Simulation summary

According to PBEsol, Ru4AlGe3 (Im-3m, #229) has a longitudinal speed of sound in a polycrystal of 6.016 km/s, a transverse speed of sound in a polycrystal of 3.080 km/s and an elastic Debye temperature of 433.1 K.
At the PBEsol level, La6Sb2AsTe3 (C2/m) shows a longitudinal speed of sound in a polycrystal of 4.005 km/s, a transverse speed of sound in a polycrystal of 2.213 km/s and an elastic Debye temperature of 230.8 K.
At the PBEsol level, Sc3TiGa2Co6 (Immm, #71) shows a longitudinal speed of sound in a polycrystal of 5.965 km/s, a transverse speed of sound in a polycrystal of 3.113 km/s and an elastic Debye temperature of 441.3 K.
According to HSE06, Sr2NF (Fd-3m) has a longitudinal speed of sound in a polycrystal of 4.905 km/s, a transverse speed of sound in a polycrystal of 2.858 km/s and an elastic Debye temperature of 354.2 K.
At the HSE06 level, Sc3OsRuAu (I4/mmm) shows a longitudinal speed of sound in a polycrystal of 4.968 km/s, a transverse speed of sound in a polycrystal of 2.758 km/s and an elastic Debye temperature of 354.0 K.
According to PBEsol, La3Y3Zn3Al2Ga (Imm2, #44) has a longitudinal speed of sound in a polycrystal of 4.269 km/s, a transverse speed of sound in a polycrystal of 2.422 km/s and an elastic Debye temperature of 277.5 K.
According to HSE06, ZnCd2 (Fm-3m, #225) has a longitudinal speed of sound in a polycrystal of 3.020 km/s, a transverse speed of sound in a polycrystal of 1.400 km/s and an elastic Debye temperature of 167.1 K.
At the PET-OMAD-S (machine-learned potential) level, AlGaN2 (Cm, #8) shows a longitudinal speed of sound in a polycrystal of 8.356 km/s, a transverse speed of sound in a polycrystal of 4.733 km/s and an elastic Debye temperature of 706.2 K.
At the PET-OMat-S (machine-learned potential) level, CrAg3Se4 (P-43m, #215) shows a longitudinal speed of sound in a polycrystal of 2.422 km/s, a transverse speed of sound in a polycrystal of 1.151 km/s and an elastic Debye temperature of 123.3 K.
According to PET-OMAD-S (machine-learned potential), antiperovskite La3AlN (Pm-3m) has a longitudinal speed of sound in a polycrystal of 4.236 km/s, a transverse speed of sound in a polycrystal of 2.275 km/s and an elastic Debye temperature of 255.2 K.
According to PBEsol, Ru3RhAu4 (C222) has a longitudinal speed of sound in a polycrystal of 4.647 km/s, a transverse speed of sound in a polycrystal of 2.229 km/s and an elastic Debye temperature of 302.2 K.
At the PET-OMat-S (machine-learned potential) level, CrAg3Te4 (P-43m, #215) shows a longitudinal speed of sound in a polycrystal of 2.810 km/s, a transverse speed of sound in a polycrystal of 1.642 km/s and an elastic Debye temperature of 165.6 K.
Experimentally, Ge (Fd-3m) has a longitudinal speed of sound of 5.18 km/s (293 K) and a transverse speed of sound of 3.1 km/s (293 K). Experimentally, Ge (diamond, Fd-3m) has a Debye temperature of 370 K. According to r²SCAN, germanium (P43212, #96) has a longitudinal speed of sound in a polycrystal of 4.968 km/s, a transverse speed of sound in a polycrystal of 3.096 km/s and an elastic Debye temperature of 368.8 K.
At the PBEsol level, Fe3CuNi2Ge2 (Fmmm, #69) shows a longitudinal speed of sound in a polycrystal of 5.732 km/s, a transverse speed of sound in a polycrystal of 2.881 km/s and an elastic Debye temperature of 427.9 K.
At the PET-MAD-S 1.6 (machine-learned potential) level, ZrAuAl (F-43m, #216) shows a longitudinal speed of sound in a polycrystal of 4.583 km/s, a transverse speed of sound in a polycrystal of 2.119 km/s and an elastic Debye temperature of 258.4 K.
At the PBEsol level, V2Al3 (C2/m) shows a longitudinal speed of sound in a polycrystal of 7.758 km/s, a transverse speed of sound in a polycrystal of 4.603 km/s and an elastic Debye temperature of 626.2 K.
At the PET-OMat-S (machine-learned potential) level, NiAlP (F-43m) shows a longitudinal speed of sound in a polycrystal of 6.194 km/s, a transverse speed of sound in a polycrystal of 2.775 km/s and an elastic Debye temperature of 390.4 K.
At the SevenNet-l3i5 (machine-learned potential) level, Zr6AgGa (Pm-3, #200) shows a longitudinal speed of sound in a polycrystal of 4.207 km/s, a transverse speed of sound in a polycrystal of 1.873 km/s and an elastic Debye temperature of 226.9 K.
According to SevenNet-0 (machine-learned potential), Sc6TaVO2 (Fm-3m, #225) has a longitudinal speed of sound in a polycrystal of 7.597 km/s, a transverse speed of sound in a polycrystal of 3.715 km/s and an elastic Debye temperature of 477.1 K.
At the PBEsol level, HfMnRu2 (P4/mmm) shows a longitudinal speed of sound in a polycrystal of 5.425 km/s, a transverse speed of sound in a polycrystal of 2.978 km/s and an elastic Debye temperature of 402.8 K.
At the r²SCAN level, Ag2MnZrSe4 (Fmm2) shows a longitudinal speed of sound in a polycrystal of 3.462 km/s, a transverse speed of sound in a polycrystal of 1.289 km/s and an elastic Debye temperature of 145.1 K.
At the r²SCAN level, RhIn2 (Fm-3m, #225) shows a longitudinal speed of sound in a polycrystal of 4.125 km/s, a transverse speed of sound in a polycrystal of 1.901 km/s and an elastic Debye temperature of 231.0 K.
Experimentally, TiSe2 (hexagonal layered, charge density wave state, P-3m1) has a Debye temperature of 251 K (powder, calorimetric, heat capacity). According to PET-OMAD-S (machine-learned potential), TiSe2 (Fd-3m) has a longitudinal speed of sound in a polycrystal of 3.857 km/s, a transverse speed of sound in a polycrystal of 2.159 km/s and an elastic Debye temperature of 259.7 K.
At the PBEsol level, La2Ag3In (Cm, #8) shows a longitudinal speed of sound in a polycrystal of 3.290 km/s, a transverse speed of sound in a polycrystal of 1.491 km/s and an elastic Debye temperature of 173.2 K.